{"formula": "NaCl-type ScP", "xc": "AM05", "mean density of states in a window of roughly ±0.2 eV centred on EF [states/eV per atom]": 0.132, "total energy with respect to the NiAs structure type [meV per atom]": -125.0}
{"formula": "tetragonal Ag5 Hf2", "sg": "I4/mmm, No. 139", "xc": "LDA", "mean density of states in a window of roughly ±0.2 eV centred on EF [states/eV per atom]": 0.359}
{"formula": "hexagonal Co1 Ga1 U1", "sg": "P-62m, No. 189", "case": "+1.6% biaxial strain in the (0001) plane", "xc": "GGA-PBEsol", "mean density of states in a window of roughly ±0.2 eV centred on EF [states/eV per atom]": 1.452, "degree of spin polarisation around EF [%]": 54.22, "largest single-site spin moment (m_max) [Bohr magnetons]": 1.096, "ΔE vs. the undeformed cell [meV per atom]": 4.412, "average in-plane stress (tensile positive) [GPa]": 2.531}
{"formula": "orthorhombic Fe3 Pt1", "sg": "Immm, No. 71", "xc": "revTPSS", "mean density of states in a window of roughly ±0.2 eV centred on EF [states/eV per atom]": 0.705, "average Fermi velocity [10⁵ m/s]": 3.642, "degree of spin polarisation around EF [%]": -57.62, "largest single-site spin moment (m_max) [Bohr magnetons]": 2.725, "measured": "Fe3 Pt1 (ordered fcc, Pm-3m): ordered moment 2.7 μB (for Fe)"}
{"formula": "orthorhombic C3 Ge2 Si4 Sn1", "sg": "Imm2, No. 44", "case": "+1% biaxial strain in the (100) plane", "xc": "rev-vdW-DF2", "mean density of states in a window of roughly ±0.2 eV centred on EF [states/eV per atom]": 0.170, "ΔE vs. the undeformed cell [meV per atom]": 0.846, "average in-plane stress (tensile positive) [GPa]": 0.943}
{"formula": "D019 Co3Pt", "sg": "P63/mmc, No. 194", "case": "spins 120° order", "xc": "GGA-PBEsol", "remark": "doubtful", "mean density of states in a window of roughly ±0.2 eV centred on EF [states/eV per atom]": 2.991, "largest single-site spin moment (m_max) [Bohr magnetons]": 0.656, "E − E(parallel-spin start) [meV per Co atom]": 296.4}
{"formula": "hexagonal N5 Nb2 Ta2 Ti1", "sg": "P-6m2, No. 187", "xc": "LAK", "mean density of states in a window of roughly ±0.2 eV centred on EF [states/eV per atom]": 0.295}
{"formula": "tetragonal Np1 O1 Se1", "sg": "P4/nmm, No. 129", "xc": "r²SCAN", "remark": "doubtful: the cells may be in different spin or electronic states, so their differences needn't come from the stated change", "mean density of states in a window of roughly ±0.2 eV centred on EF [states/eV per atom]": 0.911, "degree of spin polarisation around EF [%]": 98.84, "largest single-site spin moment (m_max) [Bohr magnetons]": 3.182}
{"formula": "monoclinic Ge4 Ir2 Ni1 Pt1", "sg": "Pm, No. 6", "xc": "WC", "mean density of states in a window of roughly ±0.2 eV centred on EF [states/eV per atom]": 0.216}
{"formula": "tetragonal Ca1 Cu2 Sn2", "sg": "P4/nmm, No. 129", "xc": "GGA-PBEsol", "mean density of states in a window of roughly ±0.2 eV centred on EF [states/eV per atom]": 0.401, "total energy with respect to the C2/m structure [meV per atom]": 33.40}
{"formula": "orthorhombic Al1 Cu1 Ni1", "sg": "Imma, No. 74", "case": "at 4.5 GPa", "xc": "HSEsol", "remark": "doubtful: the k-mesh, or the interpolation on it, may be too coarse", "mean density of states in a window of roughly ±0.2 eV centred on EF [states/eV per atom]": 0.370}
{"formula": "tetragonal Ni3 Pt4 W1", "sg": "I4/mmm, No. 139", "xc": "HSE12s", "remark": "doubtful: the average over energy may be far from the value at the Fermi level itself, and can even change the other way", "mean density of states in a window of roughly ±0.2 eV centred on EF [states/eV per atom]": 0.686}
{"formula": "rhombohedral Co3 Ge3 Si1 V1", "sg": "R3, No. 146", "xc": "r²SCAN", "mean density of states in a window of roughly ±0.2 eV centred on EF [states/eV per atom]": 0.892}
{"formula": "trigonal C1 Ge2 Sn1", "sg": "P3m1, No. 156", "xc": "LDA", "mean density of states in a window of roughly ±0.2 eV centred on EF [states/eV per atom]": 0.328}
{"formula": "tetragonal Co1 Ir6 Ru1", "sg": "P4/mmm, No. 123", "case": "at 2.5 GPa", "xc": "GGA-PBEsol", "mean density of states in a window of roughly ±0.2 eV centred on EF [states/eV per atom]": 1.107}
{"formula": "tetragonal As2 La1 Ni1", "sg": "P4/nmm, No. 129", "case": "+2% biaxial strain in the (001) plane", "xc": "GGA-PBEsol", "mean density of states in a window of roughly ±0.2 eV centred on EF [states/eV per atom]": 0.748, "ΔE vs. the undeformed cell [meV per atom]": 4.785, "average in-plane stress (tensile positive) [GPa]": 1.663}
{"formula": "orthorhombic Ru1 Si1 Zr1", "sg": "Imm2, No. 44", "xc": "GGA-PBEsol", "mean density of states in a window of roughly ±0.2 eV centred on EF [states/eV per atom]": 0.935, "total energy with respect to the Pnma structure [meV per atom]": 242.2}
{"formula": "tetragonal Bi2 Rb2 S1 Sc2", "sg": "I4/mmm, No. 139", "xc": "rVV10", "mean density of states in a window of roughly ±0.2 eV centred on EF [states/eV per atom]": 0.242}
{"formula": "tetragonal Al1 Ge2 Ni7", "sg": "I4/mmm, No. 139", "case": "+1.5% biaxial strain in the (001) plane", "xc": "r²SCAN", "mean density of states in a window of roughly ±0.2 eV centred on EF [states/eV per atom]": 0.401, "ΔE vs. the undeformed cell [meV per atom]": 2.620, "average in-plane stress (tensile positive) [GPa]": 2.368}
{"formula": "hexagonal Fe3 Sn1", "sg": "P63/mmc, No. 194", "case": "+1% uniaxial strain along [1-100], other dimensions held", "xc": "HSE", "mean density of states in a window of roughly ±0.2 eV centred on EF [states/eV per atom]": 0.288, "degree of spin polarisation around EF [%]": -17.56, "largest single-site spin moment (m_max) [Bohr magnetons]": 2.968, "measured": "unstrained Fe3 Sn1 (P63/mmc): ordered moment 2.27 μB (single crystal, for Fe, 2 K, SQUID saturation magnetisation per Fe)"}
{"formula": "trigonal Fe5 Ge1", "sg": "P-3m1, No. 164", "xc": "r²SCAN", "mean density of states in a window of roughly ±0.2 eV centred on EF [states/eV per atom]": 0.587, "degree of spin polarisation around EF [%]": -45.46, "largest single-site spin moment (m_max) [Bohr magnetons]": 2.741}
{"formula": "Ti2PSb", "sg": "P63/mmc", "case": "+2% uniaxial strain along [11-20]", "xc": "r²SCAN", "mean density of states in a window of roughly ±0.2 eV centred on EF [states/eV per atom]": 0.372, "ΔE vs. the undeformed cell [meV per atom]": 3.212, "uniaxial stress σ (positive in tension) [GPa]": 2.938}
{"formula": "trigonal Cu4 Ir5 Ni1", "sg": "P3m1, No. 156", "xc": "r²SCAN", "mean density of states in a window of roughly ±0.2 eV centred on EF [states/eV per atom]": 1.026}
{"formula": "tetragonal Al5 Ni2 Ta1", "sg": "I4/mmm, No. 139", "case": "at 6 GPa", "xc": "vdW-DF3-opt1", "mean density of states in a window of roughly ±0.2 eV centred on EF [states/eV per atom]": 0.279}